Computed values

- monoclinic Al3YSe6 in No. 11: r2SCAN+rVV10 volume per atom 26.1 Å3/atom
- monoclinic silver(I) selenite in No. 14: r2SCAN+rVV10 volume per atom 14.1 Å3/atom [measured: volume = 14.53 Å³/atom (diffraction)]
- ScIrSbTe5 in P21/m: r2SCAN+rVV10 volume per atom 28.6 Å3/atom
- orthorhombic MgPNS2 in No. 19: r2SCAN+rVV10 volume per atom 18.2 Å3/atom
- rhombohedral Ti2CuN3 in No. 166: DFT (r2SCAN) volume per atom 10.8 Å3/atom
- tetragonal BiAlV3 in No. 139: r2SCAN+rVV10 volume per atom 17.6 Å3/atom
- orthorhombic RuTiSrKO6 in No. 47: DFT (r2SCAN) volume per atom 11.9 Å3/atom
- trigonal BeGeW2Te6 in No. 149: r2SCAN+rVV10 volume per atom 26.9 Å3/atom
- K2Pt3HfTe2S4 in C2/m: r2SCAN+rVV10 volume per atom 24.7 Å3/atom
- orthorhombic Al6B in No. 63: DFT (r2SCAN) volume per atom 14.7 Å3/atom
- Mo2Sb3P2 in C2/m: r2SCAN+rVV10 volume per atom 21.3 Å3/atom
- NiCr2ZrO6 in P2/c: r2SCAN+U volume per atom 10.0 Å3/atom
- Ta7Si in P63/mmc: DFT (r2SCAN) volume per atom 17.6 Å3/atom
- Ba3HfSe5 in C2/c: DFT (r2SCAN) volume per atom 31.8 Å3/atom
- orthorhombic Zr6Si in No. 69: DFT (r2SCAN) volume per atom 21.8 Å3/atom
- tetragonal AlDy2KO5 in No. 140: DFT (r2SCAN) volume per atom 12.7 Å3/atom